La$_5$Ag$_4$Cd (#123) (-1% biaxial strain in the (001) plane) was studied in PBEsol, where its mean atomic volume equals 26.7 A^3/atom.
Mg$_2$Sc$_3$AlO$_8$ (#166) was studied in SevenNet-l3i5 (machine-learned potential), where its mean atomic volume equals 11.6 A^3/atom.
Within MACE-MPA-0 (machine-learned potential), Co$_6$NiTa$_2$Ti$_2$ (#156) is found to have a mean atomic volume of 13.0 A^3/atom.
Nb5Cu2 (I4/mmm) was studied in PBEsol, where its mean atomic volume equals 15.9 A^3/atom.
Within PBEsol, ZrSiC$_2$ (#156) (+0.75% biaxial strain in the (0001) plane) is found to have a mean atomic volume of 13.3 A^3/atom.
Within MS-B86bl, Sc$_2$O (#186) is found to have a mean atomic volume of 16.0 A^3/atom.
When NiSn (P63/mmc) is measured, the volume is 18.18 Å³/atom (diffraction). NiSn (C2/m) was studied in MACE-MPA-0 (machine-learned potential), where its mean atomic volume equals 16.9 A^3/atom.
Rb$_3$CrTe$_4$ (#217) was studied in PBEsol, where its mean atomic volume equals 39.4 A^3/atom.